With r2SCAN meta-GGA, we obtain for CuCsC2 (P4_2/mmc, No. 131) (+1.5% axial strain in the [110] direction) a mean strain normal to the load axis of -0.733 %. With r2SCAN meta-GGA, we obtain for InAgSr (Imm2, No. 44) ((001) plane strained biaxially by -0.75%) a lowest zone-centre optic mode frequency (negative when imaginary) of 54.94 1/cm. Calculations on CuNiV2 (P4/mmm, No. 123) with MACE-MPA-0 (machine-learned potential) yield a volume of 12 Å³ per atom. Calculations on La2AlSbTe6 (Cm) with r2SCAN+D3(BJ) yield a volume of 36 Å³ per atom. Calculations on HfCdO3 (R-3, No. 148) (+2.4% biaxial strain in (10-10), no Poisson relaxation) with r2SCAN50 yield a theoretical electronic band gap of 7.6 eV. Calculations on ordered W0.5Mo0.5O3 (R3m, No. 160) (under 6 GPa) with MACE-MPA-0 (machine-learned potential) yield a lowest zone-centre optic mode frequency (negative when imaginary) of -96.58 1/cm. Calculations on MgPb2S2Se (P-3m1, No. 164) with DSH+SOC yield a theoretical electronic band gap of 0.5 eV. With vdW-DF-cx, we obtain for RuCoIr8 (P4/m, No. 83) a D(E) averaged from about 0.4 eV below to about 0.4 eV above EF of 1.054 states/eV per atom. With DFT (PBEsol), we obtain for Cs2H2FCl3 (Fmm2, No. 42) (-2.4% axial strain in the [100] direction) (remark: without LO-TO splitting) a highest optical phonon frequency at Γ of 2600 1/cm. With HSE06 hybrid DFT, we obtain for sinoite (Si2N2O) a theoretical electronic band gap of 6.6 eV. Calculations on Pd5Co4 (I4/mmm, No. 139) with DFT (PBEsol) yield a lowest zone-centre optic mode frequency (negative when imaginary) of 104.3 1/cm. With PET-OMat-S (machine-learned potential), we obtain for GaAu3Sr2 (Pmm2, No. 25) a lowest zone-centre optic mode frequency (negative when imaginary) of 46.94 1/cm. With DFT (PBEsol), we obtain for Ba2NaO3 (Immm) (remark: without LO-TO splitting) a highest optical phonon frequency at Γ of 498 1/cm. Calculations on MgBaGe (F-43m, No. 216) with PET-OMAD-S (machine-learned potential) yield a volume of 32 Å³ per atom. In the lab, MgBaGe (P4/nmm) shows a volume of 28.42 Å³/atom (diffraction). With WC, we obtain for Mo2MgO4 (Fd-3m, No. 227) (under 12 GPa) a D(E) averaged from about 0.4 eV below to about 0.4 eV above EF of 0.436 states/eV per atom. With rev-vdW-DF2, we obtain for Al4Pt (R-3m, No. 166) a D(E) averaged from about 0.2 eV below to about 0.2 eV above EF of 0.385 states/eV per atom. Calculations on LaMg (P4/nmm, No. 129) with mBEEF (remark: doubtful) yield a Fermi velocity averaged over the Fermi surface of 4.037 10⁵ m/s. With DFT (PBEsol), we obtain for ZnSr2Ge3 (Cm, No. 8) a bulk elastic modulus of 47 GPa. With PET-OMat-S (machine-learned potential), we obtain for Ga2IrRuLa (I-4m2, No. 119) a bulk elastic modulus of 114 GPa. With optB88-vdW, we obtain for Na2TeI6 (P-31m) a hole effective mass (harmonic mean over directions) of 1.042 m₀. With HISS, we obtain for Ni3CoF4Br4 (Cm, No. 8) (remark: not the ground state; doubtful: it includes the strain energy of another functional's geometry) a mixing energy relative to CoFBr and NiFBr in the P21/m structure of 0.548 meV atom⁻¹. With rigid-ion Morse (force field), we obtain for ZnCa3O4 (Cmmm, No. 65) (-2.4% axial strain in the [001] direction) a strain energy of 3.092 meV atom⁻¹ and a uniaxial stress (+ tensile, − compressive) of -3.293 GPa. Calculations on WAl5 (R32) (+2.4% uniaxial strain along [1-100]) with PBEsol+SOC yield a D(E) averaged from about 0.2 eV below to about 0.2 eV above EF of 0.262 states/eV per atom. With HSE06 hybrid DFT, we obtain for LiO (C2/m) (-3.6% uniaxial strain along [010], other dimensions held) a theoretical electronic band gap of 4.9 eV. Experimentally, unstrained LiO (P63/mmc) has an optical gap of 3.0 eV (powder, 295 K, UV/Vis diffuse reflectance).